| formula | space group | system | method | average volume per atom [A^3/atom] | experiment |
|---|---|---|---|---|---|
| AlRu4 | I4/m | - | PET-OMat-S (machine-learned potential) | 13.9 | - |
| Mg3Cd3S4Se2 | P3m1 | +3% biaxial strain in the (0001) plane | GGA-PBEsol | 25.5 | - |
| AlCuNiRh | Pmmm | - | PET-OMat-S (machine-learned potential) | 12.5 | - |
| NbSe | P63/mmc | - | r²SCAN | 17.8 | - |
| InAlAs2 | P3m1 | - | GGA-PBEsol | 25.5 | - |
| Ge3SSe2 | Amm2 | biaxially strained by -1.6% in the (001) plane | rev-vdW-DF2 | 22.6 | - |
| GeHfY | I4/mmm | - | GGA-PBEsol | 21.8 | - |
| Co2Pb3Y3 | C2/m | - | GGA-PBEsol | 22.7 | - |
| HfZn7 | Fm-3m | - | GGA-PBEsol | 15.4 | - |
| Ba5Zn6 | P-6m2 | - | SCAN+rVV10 | 29.9 | - |
| CoFe2NiPt2 | P4mm | - | GGA-PBEsol | 12.5 | - |
| ordered Mg0.75Zn0.25Se0.25S0.5Te0.25 | Fmm2 | - | r²SCAN | 25.0 | - |
| InN | P4_2/mnm | - | HSE06 | 16.2 | InN (P63mc): volume = 15.39 Å³/atom (diffraction) |
| Fe7Al2 | P-3m1 | - | r²SCAN | 12.0 | - |
| CuPd6Pt | P4/mmm | - | GGA-PBEsol | 14.3 | - |
| Fe3NiSi4 | R3 | - | GAM | 10.5 | - |